Computed values

Formula, Symmetry, System, expt., Method, Remark, Result
Nb4Pt3P8, P-4m2, cell parameters taken from Nb4Ni3P8, -, PBEsol, -, density of states N(E) averaged over approximately EF ± 0.4 eV 0.420 states/eV per atom
Zn3InGaO6, R3m, -, -, PBEsol, -, mean atomic volume 12 Å³/atom
InGaAl2O6, R3, +1.5% biaxial strain in the (0001) plane, -, PBEsol, -, strain perpendicular to the (0001) plane -1.009 %
Si5C4Sn, R3m, at 5 GPa, -, PBEsol, -, density of states N(E) averaged over approximately EF ± 0.2 eV 0.245 states/eV per atom
TaO2, Pa-3, -, -, r²SCAN, -, ΔEf -2.6 eV atom⁻¹
BaAlSiH, P3m1, -1.6% biaxial strain in the (0001) plane, -, PBE, without LO-TO splitting, highest-frequency Γ mode without LO–TO splitting 1259 cm-1
TaSe2, R-3m, on the lattice of TaS2, -, LDA (VWN)+SOC, -, density of states N(E) averaged over approximately EF ± 0.2 eV 0.513 states/eV per atom; ⟨vF⟩ 5.731 10⁵ m/s
Sc3Y2Al3N8, Cm, under biaxial strain of -1.6% in the (010) plane, -, PET-OMat-S+D3(BJ) (machine-learned potential), -, mean atomic volume 11 Å³/atom
SnGe, P63mc, -, -, GFN1-xTB (tight binding), -, C44 19.27 GPa; Poisson's ratio (Voigt–Reuss–Hill average) 0.336; HV (empirical estimate) 3.620 GPa; longitudinal wave speed cL in a polycrystal 4.154 km s⁻¹; polycrystalline shear wave velocity 2.066 km s⁻¹; θD from elastic constants 226.5 K
silicon dicarbide (SiC2), P-3m1, under biaxial strain of -1% in the (0001) plane, -, PET-OMAD-S (machine-learned potential), -, lowest optical-branch frequency at the BZ center (negative for an imaginary mode) 188.2 cm-1
Sr2ZrSnO6, P4/mmm, -, -, HSE06, -, calculated VBM–CBM gap 4.0 eV
HgZnTe2, P3m1, -, -, PBEsol, -, lowest optical-branch frequency at the BZ center (negative for an imaginary mode) 25.04 cm-1
Pb2HfTiO6, P4mm, -, -, PBE, doubtful, effective mass of electrons 0.99 m_0
PbMo3C2Ge2, Cmm2, -, -, r²SCAN, -, mean atomic volume 19 Å³/atom
Zr2MoN3, P-3m1, -1.6% [0001] uniaxial strain, -, PBEsol, -, unit-cell edge length a 3.199 angstrom; lattice parameter c 7.450 angstrom; density ρ 8.057 g/cc; mean nearest-neighbor separation 2.212 angstrom; minimum first-shell distance around Zr 2.219 angstrom; maximum first-shell Zr–neighbour separation r_max 2.272 angstrom
Sn4S5Te3, Cm, -, -, AM05, doubtful: it includes the strain energy of another functional's geometry, ΔEf -0.2 eV atom⁻¹
Na4NBr, P-6m2, cell parameters taken from Na4NCl, -, PBE0, -, calculated VBM–CBM gap 0.5 eV
L10 iron platinum, -, -, "FePt (L1_0 tetragonal, P4/mmm): bulk modulus 231 GPa (300 K, high-pressure synchrotron powder XRD)", EAM (force field), -, bulk modulus K 214 GPa
W3MoO12, P4/mmm, -, -, PBEsol, doubtful: the gap is so narrow that the bands may be inverted, harmonic average of the effective mass of holes over crystal directions 1.738 m_0
NiSbSe4, P2/m, under biaxial strain of +2.25% in the (001) plane, -, PBEsol, -, maximum first-shell Ni–neighbour separation r_max 2.460 angstrom; strain perpendicular to the (001) plane -1.903 %
In2GaAlSb4, Fmm2, -, -, PBE, -, mean atomic volume 33 Å³/atom
TiNbO4, Cmmm, +3% [001] uniaxial strain, -, PET-OMat-S (machine-learned potential), -, "ΔE vs. the undeformed cell 8.377 meV/atom; σ (uniaxial, tension positive) 7.249 GPa"
Sr3AsCl3, Pm-3m, -, -, PET-OMat-S+D3(BJ) (machine-learned potential), -, arithmetic mean of the Voigt and Reuss shear moduli 22.57 GPa; VRH-averaged elastic modulus E 55.76 GPa; C11 89.12 GPa; C12 8.09 GPa; C44 14.93 GPa; Poisson's ratio (Voigt–Reuss–Hill average) 0.235
La3Sn, Pm-3m, -, -, PBE+D3(BJ), doubtful, ⟨vF⟩ 3.197 10⁵ m/s